First-principles data

When AlB<sub>4</sub>N<sub>5</sub> (I-4m2) is calculated with TASK, the theoretical smallest direct gap is 4.785 eV.
Measurements on C2H6Cd (P21/c) at ambient pressure find a volume of 11.16 Å³/atom (150 K, diffraction). When C2H6Cd (P21/c) (at 2 GPa) is calculated with r²SCAN+D3(BJ)-ATM, the volume is 8.8 Å³ per atom.
When intermetallic YRh<sub>2</sub>GaPb (P4/nmm) is calculated with AM05, the density of states within about 0.2 eV of the Fermi energy is 0.637 states/eV per atom.
We ran LAK on RaAs2O6 (P-31m) and found that its formation energy per atom is -1.94 eV per atom.
When Ga<sub>4</sub>AlN<sub>2</sub>As<sub>3</sub> (Imm2) is calculated with GW (G0W0 from HSE06), the theoretical bandgap energy is 1.42 eV.
When La2ZnIrO6 (P21/c) (at 7.5 GPa) is calculated with PBEsol, the volume is 11.9 Å³ per atom.
We ran rVV10 on CSe<sub>2</sub> (carbon diselenide) (R-3c) (under 1 GPa pressure) and found that its theoretical bandgap energy is 1.57 eV.
When Ti2Pt3S3Se7 (P3m1) (+5.4% shear strain between [11-20] and [1-100]) is calculated with rev-vdW-DF2, the theoretical bandgap energy is 0.00 eV.